| Crystal | Space group | Case | Method | Remark | Result | observed |
|---|---|---|---|---|---|---|
| hcp Pd | P6$_3$/mmc, no. 194 | (10$\bar{1}$0) plane strained biaxially by +2%, remaining dimensions unchanged | PBE | doubtful | Fermi-surface average of v$_F$ 2.317 10⁵ m/s | - |
| V$_3$PdZn$_8$ | P4/mmm, no. 123 | - | PBEsol | not the ground state; doubtful: it includes the strain energy of another functional's geometry | enthalpy of formation -0.1 eV/atom | - |
| CoAl$_3$ | P4/mmm, no. 123 | biaxially strained by +0.8% in the (001) plane | LDA | - | average volume per atom 14 Å³/atom | - |
| Ti3N2O3 | Cmc21 | - | MACE-MPA-0 (machine-learned potential) | - | enthalpy of formation -2.4 eV/atom | - |
| ScTaO$_4$ | P$\bar{4}$m2, no. 115 | under 4.5 GPa pressure | GW (G₀W₀@PBE) | - | calculated minimum direct band gap 4.440 eV | - |
| In2Al5As5Sb2 | R3m | - | PBE | doubtful: the gap is so narrow that the bands may be inverted | CBM effective mass 0.04 m_0 | - |
| CdPbS2 | P4/mmm | at 2 GPa | LDA | - | D(E) averaged from about 0.2 eV below to about 0.2 eV above E$_F$ 0.137 states/eV per atom | - |
| VAlO$_3$ | R32, no. 155 | - | MACE-MPA-0 (machine-learned potential) | without LO-TO splitting | top zone-centre optical mode 705 cm⁻¹ | - |
| NaI | Fm-3m | - | PBE+D3(BJ) | without LO-TO splitting | top zone-centre optical mode 128 cm⁻¹ | NaI (Fm-3m): highest zone-centre phonon = 115 cm⁻¹ (film, far-infrared transmission) |
| MnPtNi$_6$ | Pmm2, no. 25 | - | PBEsol | - | enthalpy of formation 0.0 eV/atom | - |
| NiAg | P4/mmm, no. 123 | lattice parameters set to NiCu values | RPBE | - | Fermi-surface average of v$_F$ 3.572 10⁵ m/s; largest local magnetic moment (spin contribution) 0.135 Bohr magnetons | - |
| Li2PbAl | P4/mmm | - | PBE+D3 | - | enthalpy of formation -0.2 eV/atom | - |
| B2 TiNi | Pm$\bar{3}$m, no. 221 | - | MACE-MPA-0 (machine-learned potential) | - | arithmetic mean of the Voigt and Reuss shear moduli 21.32 GPa; Young's modulus (Voigt–Reuss–Hill average) 60.85 GPa; elastic constant C$_{11}$ 146.6 GPa; elastic constant C$_{12}$ 134.7 GPa; elastic constant C$_{44}$ 46.24 GPa; VRH Poisson's ratio 0.427 | Young's modulus = 83 GPa (austenite), C11 = 180 GPa (B2), C12 = 150 GPa (B2), C44 = 40 GPa (B2), Poisson's ratio = 0.33 (austenite); TiNi (phase not stated): shear modulus = 27 GPa (parent (austenite) phase) |
| Ga$_2$SbAs | Pmm2, no. 25 | biaxially strained by +2% in the (001) plane | PBE | - | maximum distance from Ga to its first-shell neighbors 2.721 Å; ε$_⊥$ (normal to the (001) plane) -1.715 % | - |
| Ta$_2$Si$_4$C$_5$ | R$\bar{3}$m, no. 166 | - | rev-vdW-DF2 | doubtful: it includes the strain energy of another functional's geometry | enthalpy of formation 0.0 eV/atom | - |
| HfTiNb2N4 | P2/m | -1% uniaxial strain along [010] | PBEsol | - | maximum distance from Nb to its first-shell neighbors 2.234 Å; average Poisson strain 0.307 % | - |